crystal	symmetry	system	functional	remark	result	expt.
MoTa₄	R-3m	uniaxial strain ∥ [11-20]: +2.25%, transverse dimensions constant	SevenNet-l3i5 (machine-learned potential)	-	minimum optical phonon frequency ω_min at the Γ point (imaginary modes negative) 86.88 cm⁻¹	-
HfInSn	Cmcm	-	SevenNet-0 (machine-learned potential)	-	arithmetic mean of the Voigt and Reuss shear moduli 13.17 GPa; VRH-averaged elastic modulus E 37.54 GPa; Hill-averaged Poisson ratio 0.425; polycrystalline longitudinal elastic wave velocity vl 3.170 km s⁻¹; transverse wave speed cT in a polycrystalline solid 1.146 km s⁻¹; θD^el 136.8 K	-
PbLi₂F₆	P-31m	-	TM	-	average volume per atom 11.1 Å³ per atom	-
Ge₃SiO₈	Pmmm	-	PET-OMAD-S (machine-learned potential)	-	average volume per atom 9.0 Å³ per atom	-
CdSc₂	P6₃/mmc	-	PBEsol	without LO-TO splitting	top zone-centre optical mode 251 cm⁻¹	-
SnZrHfSe₆	P312	biaxial ε∥ = -1%, (0001) plane	mBEEF	-	theoretical Eg (direct) 0.720 eV	-
Zn₂BeS₃	P3m1	-	PBEsol	-	low-frequency dielectric constant 8.5	-
GaSc₃N₄	I4/mmm	-	HSE06	-	theoretical band gap 1.63 eV	-
SnV₂	I4/mmm	biaxial ε∥ = +2%, (100) plane	GAM	-	average volume per atom 16.2 Å³ per atom	-
Hf3VO8	Immm	-	PBEsol	-	total magnetic moment per atom 0.08 μB per atom	-
RuAl3	Pm-3n	-	LDA	without LO-TO splitting	top zone-centre optical mode 582 cm⁻¹	-
SnHg₂GeAs₄	I-42m	-	LDA	-	E_f 0.05 eV/atom	-
ZrSrO₃	Imma	-	PBEsol	-	θD^el 528.7 K	-
CrTi₄C₄	I4/m	-	PET-OMat-S (machine-learned potential)	-	E_f -0.72 eV/atom	-
Sc3S4	I4/mmm	-0.8% biaxial strain in the (100) plane	HSE06	-	theoretical band gap 0.00 eV	-
BaZnO2	R-3m	-	HSE06	-	theoretical band gap 3.85 eV	-
ZnPt₅	P4/mmm	-	LAK	-	N(E) within ~0.2 eV of EF 1.203 states/eV per atom	-
L21 Ru₂VSi	-	under 10 GPa pressure	PBEsol	not the ground state	N(E) within ~0.2 eV of EF 0.822 states/eV per atom; Fermi velocity averaged over the Fermi surface 2.127 10⁵ m/s; spin polarisation near the Fermi level 62.03 %; maximum spin magnetic moment on a single atom 0.679 μB	-
HfZnN₂	I-42d	-	LDA	-	theoretical band gap 2.07 eV	-
HgNa₃F₆	R3	under 16 GPa pressure	r2SCAN	without LO-TO splitting	top zone-centre optical mode 498 cm⁻¹	-
D03 Fe₃Si	-	under uniaxial strain of -1.2% in the [110] direction	PBEsol	-	average volume per atom 10.5 Å³ per atom	unstrained Fe3Si (Fm-3m): volume 11.34 Å³/atom (diffraction)
Al₅PBi₂Sb₂	Imm2	-	PET-OMat-S (machine-learned potential)	without LO-TO splitting	top zone-centre optical mode 354 cm⁻¹	-
BeCsCl₃	Cmc2₁	-	PBEsol+D3(BJ)	doubtful: it includes the strain energy of another functional's geometry	E_f -1.86 eV/atom	-
delafossite CuLaO₂	-	-	PBEsol+U	-	average volume per atom 17.6 Å³ per atom	volume 18.10 Å³/atom (diffraction)